crystal & symmetry & case & functional & remark & result & observed \\
\hline
orthorhombic YCrO₃ & Pnma & - & PBEsol & not the ground state & lattice parameter a 5.525 Å; lattice constant b 7.491 Å; cell length c 5.196 Å; ρ_calc 5.834 g/cm^3; mean nearest-neighbour distance 2.023 Å; shortest interatomic distance 1.966 Å & a = 5.255, c = 7.536 Å (orthorhombic perovskite, Pbnm setting, on the paper's own axes), density = 5780 kg/m³, or 5.78 g/cm³ \\
α-Nb₂C & Pnma & phosphorus-on-carbon substitution, 1 in 8 & r2SCAN & - & near-Fermi-level density of states (DOS, window half-width ≈ 0.4 eV) 0.379 states/eV per atom & - \\
trigonal ZrSn₃Se₈ & P3̄m1 & iodine-on-selenium substitution (next to 3 Sn), 1 in 24 & optB88-vdW & - & substitutional energy -0.65 eV & - \\
monoclinic ordered Ge₀.₅Si₀.₅O₂ & P2₁ & - & PBEsol & - & average bond length from Ge to its 5 closest atoms 2.021 Å & - \\
alpha-GeSe & - & atomically thin sheet, 2 layers & rSCAN & - & ionization potential (IP) 4.81 eV & GeSe (orthorhombic (GeS-type, Pnma)): ionisation energy = 5.47 eV (photoemission) \\
cubic SrSi₂ & P4₁32 & neutral strontium monovacancy, 24-atom cell & r2SCAN & - & average nearest-neighbor outward relaxation at the defect site 0.053 Å; greatest distance moved by any host atom 0.159 Å & - \\
monoclinic ordered Mg₀.₂₅Cd₀.₂₅Zn₀.₅O & Cm & (010) slab, 6.7 Å film & PBEsol & - & mean nearest-neighbour distance 1.938 Å; separation of the film's two opposite outermost atomic planes 5.296 Å; shortest interatomic distance 1.861 Å & - \\
rhombohedral NiAl & R3̄m & (101̄0) slab, 4.7 Å film & PBE & - & near-Fermi-level density of states (DOS, window half-width ≈ 0.2 eV) 0.601 states/eV per atom & - \\
monoclinic ordered Hg₀.₇₅Zn₀.₂₅Se₀.₅Te₀.₅ & Cm & (010) slab, 10.9 Å film & r2SCAN+rVV10 & - & conduction band minimum below the vacuum level 4.44 eV & - \\
AlSb & F-43m & - & PBE & - & bulk modulus B0 50 GPa & bulk modulus = 59.3 GPa (single crystal, 300 K) \\
orthorhombic FeNiB₂ & Amm2 & cobalt-on-iron substitution, 16.7% Co & PBEsol & - & near-Fermi-level density of states (DOS, window half-width ≈ 0.4 eV) 0.479 states/eV per atom; electron spin polarization in an energy window around EF -6.23 %; total magnetization of the cell 4.186 Bohr magnetons; maximum site-projected spin moment 0.928 Bohr magnetons & - \\
YNiAl & P-62m & (10-10) surface, 18.1 Å film & WC & - & near-Fermi-level density of states (DOS, window half-width ≈ 0.2 eV) 0.838 states/eV per atom & - \\